{"formula": "Ir₂FeCr", "sg": "Pmmm, orthorhombic", "xc": "TM", "remark": "doubtful: it relaxed to a cell whose proportions differ from the given one's by over 8%", "V/N [Å³/atom]": 13}
{"formula": "Bi₂InZr₂Hf₄", "sg": "Amm2, orthorhombic", "xc": "r2SCAN", "V/N [Å³/atom]": 23}
{"formula": "Ir₂CoNi₁₃", "sg": "P4/mmm, tetragonal", "xc": "MACE-MPA-0 (machine-learned potential)", "V/N [Å³/atom]": 12}
{"formula": "AlGa₃Se₃S", "sg": "P3m1, trigonal", "case": "+1.5% (0001) biaxial strain", "xc": "r²SCAN+D3(BJ)", "V/N [Å³/atom]": 24}
{"formula": "Nb₅Hf₂", "sg": "I4/mmm, tetragonal", "xc": "r2SCAN", "V/N [Å³/atom]": 19}
{"formula": "InAg₆Cu₂", "sg": "Immm, orthorhombic", "xc": "HSE06", "V/N [Å³/atom]": 17}
{"formula": "SeS₂", "sg": "P3̄m1, trigonal", "xc": "PBEsol+D3(BJ)", "V/N [Å³/atom]": 19}
{"formula": "rocksalt ZnTe", "sg": "Fm3̄m, cubic", "xc": "PET-OMat-S (machine-learned potential)", "V/N [Å³/atom]": 24, "observed": "ZnTe (F-43m): volume = 28.22 Å³/atom (diffraction)"}
{"formula": "CuAsN₂", "sg": "P1, triclinic", "xc": "PBEsol", "V/N [Å³/atom]": 12}
{"formula": "Cr₂WV₂", "sg": "R3̄m, rhombohedral", "xc": "r2SCAN", "V/N [Å³/atom]": 13}
{"formula": "In₄P₂BiSb", "sg": "Pmm2, orthorhombic", "case": "uniaxial strain ε = -1.5% along [100]", "xc": "AM05", "remark": "doubtful: the k-mesh, or the interpolation on it, may be too coarse", "V/N [Å³/atom]": 31}
{"formula": "Si", "sg": "C2/m", "xc": "LDA", "V/N [Å³/atom]": 20, "observed": "Si (Fd-3m): volume = 20.02 Å³/atom (diffraction)"}